Computed values

K₄As₂O₇ (#8)
functional: PBE
density ρ: 2.50 g/cc
E_hull (compound itself excluded from the hull): 50 meV per atom
cohesive energy (E_coh): 4.03 eV per atom

TlPbCuO₂ (#2)
functional: r2SCAN+rVV10
E_f: -0.82 eV per atom

Be₁₁CP₆ (#146)
functional: r2SCAN+rVV10
E_f: -0.27 eV per atom

Pd₂Cu₂Au (#129)
functional: r²SCAN
volume: 14.1 A^3/atom

KZn₂PS (#107)
functional: r²SCAN
E_f: -0.77 eV per atom

CsCu₂AuF₈ (#12)
functional: r²SCAN
calculated minimum direct band gap: 1.12 eV

ZnAsO₂Cl (#4)
functional: HSE06+D3
net spin moment: 0.00 Bohr magnetons per atom

LuB₂C₂ (#127)
functional: r²SCAN
volume: 9.7 A^3/atom
measured: volume = 9.76 Å³/atom (diffraction)